{"formula": "AlHfN2F", "sg": "P-6m2", "xc": "DFT (LDA)", "remark": "doubtful: it includes the strain energy of another functional's geometry", "formation energy per atom [eV per atom]": -1.8}
{"formula": "MoVS4", "sg": "P-6m2", "case": "(0001) biaxial strain, ε∥ = +3%, ε⊥ = 0", "xc": "DFT (LDA)", "net magnetization [Bohr magnetons per atom]": 0.1}
{"formula": "HfCoIr2Si4", "sg": "Pm", "case": "(001) biaxial strain, ε∥ = +3%, ε⊥ = 0", "xc": "DFT-PBE", "computed band gap [eV]": 0.0}
{"formula": "ScNbO4", "sg": "Cmmm", "xc": "PBE+rVV10L", "conduction-band effective mass [m_e]": 0.85}
{"formula": "KAgO", "sg": "I4/mmm", "xc": "PET-OMAD-S (machine-learned potential)", "shear modulus (VRH average) [GPa]": 12.69, "VRH Young's modulus [GPa]": 33.50, "single-crystal elastic constant C11 [GPa]": 54.90, "single-crystal elastic constant C12 [GPa]": 26.29, "single-crystal elastic constant C13 [GPa]": 15.66, "single-crystal elastic constant C33 [GPa]": 54.86}
{"formula": "GaAs", "sg": "F-43m", "case": "on the lattice of GaP", "xc": "B3LYP", "computed lowest direct bandgap [eV]": 2.517, "measured": "unstrained GaAs (cubic, F-43m): band gap 1.42 eV (direct)"}
{"formula": "Mg2CdZnO4", "sg": "P3m1", "case": "P3m1 chemical order, 20% hetero-pairs", "xc": "DFT-PBE", "volume [Å³/atom]": 13}
{"formula": "TiZrO4", "sg": "Pmn2_1", "xc": "DFT-r2SCAN", "volume [Å³/atom]": 12}
{"formula": "Cd2LaSbO6", "sg": "R-3", "xc": "MACE-MPA-0 (machine-learned potential)", "formation energy per atom [eV per atom]": -2.0}
{"formula": "BaZnOS (barium zinc oxysulfide)", "sg": "Cmcm", "case": "-3% axial strain along [100] at fixed cross-section", "xc": "DFT (LDA)", "ΔE vs. the undeformed cell [meV per atom]": 8.595, "uniaxial normal stress (compression negative) [GPa]": -5.134}
{"formula": "TaCrC2", "sg": "P-6m2", "case": "pressure: 5 GPa", "xc": "r2SCAN+rVV10", "density of states within about 0.2 eV of the Fermi energy [states/eV per atom]": 0.631, "average Fermi velocity [10⁵ m/s]": 3.703}
{"formula": "Mn4SnP10", "sg": "R3m", "xc": "DFT-PBE", "max. atomic spin moment ms [μB]": 3.250}
{"formula": "WMo3S8", "sg": "Pmm2", "case": "+1.5% biaxial strain in the (010) plane", "xc": "r2SCAN+D3(BJ)", "volume [Å³/atom]": 18}
{"formula": "Cd2SSe", "sg": "P-4m2", "xc": "DFT-PBEsol", "lattice parameter a [Å]": 4.215, "c [Å]": 5.960, "density [g cm⁻³]": 5.267, "avg. NN distance rNN [Å]": 2.561, "shortest bond length from S to its first coordination sphere [Å]": 2.540, "maximum first-shell S–neighbour separation r_max [Å]": 2.540}
{"formula": "SrScC4", "sg": "C2/m", "xc": "PET-OMat-S (machine-learned potential)", "frequency of the lowest Γ-point optical mode (negative values denote imaginary frequencies) [cm^-1]": 111.7}
{"formula": "Fe3WO6", "sg": "P-1", "xc": "PBE+U", "volume [Å³/atom]": 12}
{"formula": "geversite (platinum diantimonide)", "xc": "DFT (LDA)", "remark": "without LO-TO splitting", "top zone-centre optical mode [cm^-1]": 197, "measured": "highest zone-centre phonon 202 cm⁻¹ (single crystal, 295 K, far-infrared reflectivity)"}
{"formula": "rock-salt VC", "sg": "Fm-3m", "xc": "optB86b-vdW", "density of states within about 0.2 eV of the Fermi energy [states/eV per atom]": 0.574, "average Fermi velocity [10⁵ m/s]": 4.594}
{"formula": "Fe2CoNi", "sg": "Pmmm", "case": "+0.5% uniaxial strain along [010]", "xc": "LAK", "computed band gap [eV]": 0.0}
{"formula": "γ-titanium monohydride", "sg": "P4_2/mmc", "case": "(001) biaxial strain, ε∥ = +2.4%, ε⊥ = 0", "xc": "WC", "density of states within about 0.2 eV of the Fermi energy [states/eV per atom]": 0.594, "average Fermi velocity [10⁵ m/s]": 2.399, "ΔE vs. the undeformed cell [meV per atom]": 9.739, "mean biaxial stress (tension positive) [GPa]": 6.293}
{"formula": "Ba2PbZrO6", "sg": "P4/mmm", "xc": "DFT-r2SCAN", "remark": "doubtful", "hole conductivity effective mass (directional harmonic mean) [m_e]": 1.242}
{"formula": "L12 Ni3Fe", "sg": "Pm-3m", "case": "-0.5% uniaxial strain along [001]", "xc": "MACE-MPA-0 (machine-learned potential)", "volume [Å³/atom]": 11, "measured": "unstrained Ni3Fe (Pm-3m): volume 11.14 Å³/atom (diffraction)"}
{"formula": "CdSn2ZnO4", "sg": "Pmm2", "case": "pressure: 3 GPa", "xc": "PBE+D3(BJ)", "volume [Å³/atom]": 15}
{"formula": "GeSi4C5", "sg": "R3m", "xc": "PET-OMat-S (machine-learned potential)", "remark": "without LO-TO splitting", "top zone-centre optical mode [cm^-1]": 901}